First-principles data

GdTa2Ge2 (space group I4/mmm) by DFT (r2SCAN) => maximum local moment m<sub>max</sub> 7.12 Bohr magnetons, magnetization 0.85 T, abs(P(E<sub>F</sub>)) 24 %, E(lowest non-FM order) − E(FM) 13 meV per magnetic atom
CrVO3F (space group Amm2) by PBE+U => maximum local moment m<sub>max</sub> 2.43 Bohr magnetons, magnetization 0.71 T, E(lowest non-FM order) − E(FM) 18 meV per magnetic atom
MnPt<sub>5</sub>P (space group P4/mmm, tetragonal) by DFT (r2SCAN) => maximum local moment m<sub>max</sub> 4.20 Bohr magnetons, magnetization 0.52 T, abs(P(E<sub>F</sub>)) 19 %, E(lowest non-FM order) − E(FM) 8 meV per magnetic atom [expt.: ordered moment 3.051 μB (for Mn, 9 K, powder neutron diffraction), saturation moment per atom 0.6414 μB (layered tetragonal, single crystal, in a saturating field, 2 K, magnetisation)]
K<sub>3</sub>NiSiO<sub>5</sub> (space group Cmc2<sub>1</sub>, orthorhombic) by DFT (r2SCAN) (remark: the magnetic order is undecided) => maximum local moment m<sub>max</sub> 0.65 Bohr magnetons, magnetization 0.07 T, E(lowest non-FM order) − E(FM) 0.0 meV per magnetic atom
MnFeO<sub>3</sub> (space group P1, triclinic) by DFT (r2SCAN) => maximum local moment m<sub>max</sub> 3.71 Bohr magnetons, magnetization 0.00 T, E(lowest non-FM order) − E(FM) -174 meV per magnetic atom
KCuGaF<sub>6</sub> (space group P4mm, tetragonal) by DFT (r2SCAN) => maximum local moment m<sub>max</sub> 0.73 Bohr magnetons, magnetization 0.00 T, E(lowest non-FM order) − E(FM) -67 meV per magnetic atom
PbNi3O6 (space group P-1) by r²SCAN+U => maximum local moment m<sub>max</sub> 1.88 Bohr magnetons, magnetization 0.00 T, E(lowest non-FM order) − E(FM) -91 meV per magnetic atom
VMoO<sub>5</sub> (space group P4/nmm, tetragonal) by DFT (PBE) => maximum local moment m<sub>max</sub> 0.49 Bohr magnetons, magnetization 0.00 T, E(lowest non-FM order) − E(FM) -76 meV per magnetic atom [expt.: VMoO5 (P4/n): ordered moment 0.41 μB (for V, 2 K, neutron powder diffraction)]